## TcAl4 [Cm]
r2SCAN results
mean E_vac for a set of vacancies: 0.50 eV

## LuGaO₃ [No. 185]
HSE06 results
magnetization M: 0.00 Bohr magnetons per atom

## C₂SO₄F₄ [No. 14], (101)-oriented surface
r²SCAN+rVV10 results
surface energy γ: 0.12 J/m2

## SrMg₂N₂ [No. 164]
r2SCAN results
lowest E_f (antisite pair): 2.75 eV

## AlB2-type ScB2 [P6/mmm]
r2SCAN results
calculated density: 3.67 g/cc
decomposition energy ΔEd (compound minus competing phases): -465 meV/atom
crystal binding energy relative to isolated atoms: 6.36 eV atom⁻¹
total DOS at the Fermi energy: 0.28 per eV per atom
experiment: density = 3.67 g/cm³ (hexagonal)

## ordered Hg₀.₂Cd₀.₈Te [No. 119]
r²SCAN+rVV10 results
calculated minimum direct band gap: 0.79 eV
experiment: Hg0.2Cd0.8Te (alloy, F-43m): band gap = 1.05 eV (300 K, optical transmission)

## full-Heusler Ru₂NbGa
r2SCAN results
shear modulus of elasticity: 124 GPa
elastic modulus (E): 320 GPa

## Li₂Ba₂Se₃ [No. 166]
an optimally tuned hybrid with spin-orbit coupling results
calculated bandgap energy: 3.81 eV

## Zn₂TaN₃ [No. 186], ion: Cu, by: interstitial, directions: 1
a search for hops corrected in HSE06 (with a learned potential, which alone relaxed some or all structures) results
HSE06 diffusion barrier for interstitial copper along the most favourable path: 0.918 eV

## Y₁₆CdSi₃₁ [No. 42], without spin polarization
r2SCAN results
heat of formation: -0.55 eV atom⁻¹

## Mn3NiP2 [Pmc21]
r2SCAN results
calculated density: 6.24 g/cc
decomposition energy ΔEd (compound minus competing phases): -11 meV/atom
crystal binding energy relative to isolated atoms: 4.13 eV atom⁻¹
total DOS at the Fermi energy: 0.16 per eV per atom

## Ir₃₂In₁₅B₃₂P [No. 12]
r2SCAN results
cell volume per atom: 12.6 A^3/atom

## WNCl₃ [No. 2]
r²SCAN+D4 results
cell volume per atom: 25.2 A^3/atom

## TiSn₃Ge₈Te₁₂ [No. 8]
r²SCAN+rVV10 results
calculated density: 6.11 g/cc
decomposition energy ΔEd (compound minus competing phases): 97 meV/atom
crystal binding energy relative to isolated atoms: 3.36 eV atom⁻¹
total DOS at the Fermi energy: 0.00 per eV per atom

## BaSrIr [P21/m], (001) surface
RPBE results
DFT (RPBE) adsorption energy for H*: -0.57 eV
*CO adsorption energy ΔE from RPBE: -0.726 eV
RPBE ΔΔE_ads (H − CO): 0.16 eV

## Ag₂HgGeSeS₃ [No. 1]
r²SCAN+rVV10 results
shear modulus of elasticity: 15 GPa
elastic modulus (E): 40 GPa